## AuTa (P4/mmm)
PBE results
D(E) averaged from about 0.2 eV below to about 0.2 eV above EF: 0.685 states/eV per atom
average Fermi velocity: 6.154 10⁵ m/s

## diamond-cubic Ge (Fd-3m), at 4 gigapascals
MACE-MPA-0 (machine-learned potential) results
V/N: 22.3 A^3/atom
measured: Ge (Fd-3m) at ambient pressure: volume 22.64 Å³/atom (298 K, diffraction)

## ordered Ge0.25Si0.75 (P-4m2)
PET-OMAD-S (machine-learned potential) results
remark: without LO-TO splitting
ω_max(Γ): 482 cm⁻¹
measured: Ge0.25Si0.75 (diamond-type random alloy, Fd-3m): highest zone-centre phonon 502 cm⁻¹ (film, 300 K, Raman scattering)

## Ag1 Al2 Cu1 (P3m1)
PET-MAD-S 1.6 (machine-learned potential) results
V/N: 15.1 A^3/atom

## Al2 N1 P1 (R3m)
PET-MAD-S 1.6+D3(BJ) (machine-learned potential) results
elastic stiffness coefficient c44: 61.13 GPa
Poisson's ratio (Voigt–Reuss–Hill average): 0.269
empirical Vickers hardness estimate: 10.25 GPa
polycrystalline P-wave velocity: 8.774 km s⁻¹
aggregate shear-wave velocity VS: 4.930 km s⁻¹
Debye temperature ΘD from the average sound velocity: 666.5 K

## wurtzite ZnO (P63mc), -2.25% biaxial strain parallel to (0001), zero out-of-plane strain
LDA results
harmonic mean of the directional hole effective masses: 0.484 mₑ
strain energy per atom: 13.85 meV/atom
average in-plane stress (tensile positive): -8.860 GPa
measured: unstrained ZnO (wurtzite, P63mc): hole mass 0.59 m_e

## C1 Hf1 N2 Ti2 (I4/mmm)
PET-OMat-S (machine-learned potential) results
lowest ω_opt(Γ) (< 0 if imaginary): 179.5 cm⁻¹

## rutile SnO2 (P42/mnm), under biaxial strain of -2% in the (001) plane
CHGNet 0.3.0 (machine-learned potential) results
strain energy per atom: 7.347 meV/atom
average in-plane stress (tensile positive): -4.729 GPa

## ordered Sn0.25Si0.75 (P-4m2), under biaxial strain of -0.75% in the (001) plane
optB88-vdW results
strain energy per atom: 1.083 meV/atom
average in-plane stress (tensile positive): -0.944 GPa

## AlBAs2 (P-4m2), at 4 GPa
HSE06@PBE results
calculated Eg (direct): 1.328 eV

## zinc-blende BN, under biaxial strain of -1% in the (111) plane
WC results
harmonic mean of the directional hole effective masses: 0.530 mₑ

## C2 Si1 Ti1 (P-4m2)
LDA results
remark: without LO-TO splitting
ω_max(Γ): 774 cm⁻¹

## Al2 C2 Hf1 Zr3 (P3m1)
PBEsol results
remark: without LO-TO splitting
ω_max(Γ): 593 cm⁻¹

## As1 Fe1 Nb1 (F-43m)
LDA results
remark: without LO-TO splitting
ω_max(Γ): 293 cm⁻¹

## rock-salt LaP (Fm-3m)
PBEsol results
V/N: 26.7 A^3/atom
measured: volume 27.34 Å³/atom (diffraction)

## Heusler ScPt2In
MS2 results
D(E) averaged from about 0.2 eV below to about 0.2 eV above EF: 0.433 states/eV per atom
average Fermi velocity: 7.803 10⁵ m/s